Simulation summary

When NaCd2InS4 (Cm) is calculated with GGA-PBEsol, the mean bond length at the Cd site for 4-fold coordination is 2.545 Å.
We ran optB88-vdW on aluminum at the germanium position (Al_Ge) in LaIr2SnGe (P4/nmm) (1 in 8) and found that its N(E) within ~0.4 eV of EF is 0.601 states/eV per atom.
When Ca4Po3Te (Pm-3m) is calculated with GAM, the effective mass of electrons is 0.38 m_e.
We ran r2SCAN+rVV10 on the (110) surface of V2CoPd (P4/mmm) (7.4 Å film) and found that its workfunction is 4.4 eV.
When a neutral gallium vacancy (V_Ga) (site 1 of 2) in RaGa2SiSe6 (P1) (30-atom cell, from the pure elements) is calculated with r²SCAN, the E_form is 3.6 eV.
We ran HSE on a (001)-oriented HgSe surface (Pmmn) (6.4 Å film) and found that its electron affinity (EA) is 4.2 eV.
When Tl2RuCl2Br4 (C2/m) is calculated with GGA-PBEsol, the N(E) within ~0.2 eV of EF is 0.539 states/eV per atom, the spin polarization P close to the Fermi level is -91.37 % and the largest local magnetic moment (spin contribution) is 1.200 μB.
We ran HSE on a (11-20)-oriented RhCo2Ni surface (P3m1) (3.8 Å film) and found that its N(E) within ~0.2 eV of EF is 0.271 states/eV per atom, its spin polarization P close to the Fermi level is -28.56 % and its largest local magnetic moment (spin contribution) is 2.241 μB.
We ran HSE on a neutral La vacancy in LaGaSe2 (Pmc21) (32-atom cell, from the pure elements) (remark: doubtful: it includes the strain energy of another functional's geometry) and found that its E_form is 6.3 eV.
We ran GGA-PBEsol on the (110) surface of M-type GdTaO4 (C2/c) (9.6 Å film) and found that its specific surface energy is 1.1 J/m2.
We ran GGA-PBEsol on melilite-type Be2Pr2GeO7 (remark: not the ground state) and found that its a is 7.540 Å, its unit cell dimension c is 4.893 Å, its ρ is 5.784 g cm⁻³, its nearest-neighbor distance averaged over all atoms is 1.763 Å and its shortest nearest-neighbor distance is 1.573 Å. Experimentally, it has a = 7.611, c = 4.919 Å (diffraction).
When Sr2ZnHgO4 (P2/m) is calculated with DD-RSH-CAM, the calculated Eg is 5.4 eV.